Simulation summary

Calculations on In2AlAs3 [P3m1] with RPBE yield a cell volume per atom of 28.7 Å^3/atom.

With PET-OMAD-S (machine-learned potential), we obtain for CsCu2Br3 [Cmcm] (-0.5% axial strain in the [010] direction) a cell volume per atom of 27.8 Å^3/atom. In the lab, unstrained CsCu2Br3 (Cmcm) shows a volume of 29.52 Å³/atom (diffraction).

Calculations on SnPtSe4 [P-3m1] with PBE+D3(BJ) yield a DOS within ~0.4 eV of EF of 0.186 states/eV per atom.

With DFT-PBEsol, we obtain for Pb3ZrTi2O9 [Cmmm] a cell volume per atom of 12.8 Å^3/atom.

With r2SCAN+rVV10, we obtain for Sn3Si2C3 [P3m1] a theoretical band gap Eg of 0.00 eV.

With DFT-PBE, we obtain for cadmium dichloride [Fm-3m] a theoretical band gap Eg of 1.56 eV. Measurements on CdCl2 (phase not stated) find a band gap of 6.7 eV (35 K, approximate, onset of interband transition above exciton peak, reflectance).

With DFT (LDA), we obtain for CoCu [Pm-3m] (using the CoPd cell parameters) a net magnetic moment μ of 0.78 μ_B/atom.

With HSE06@PBE, we obtain for wurtzite zinc(II) sulfide (-3.6% axial strain in the [11-20] direction) a theoretical minimum direct band gap of 3.321 eV. In experiments on unstrained ZnS (P63mc), the band gap is 3.87 eV.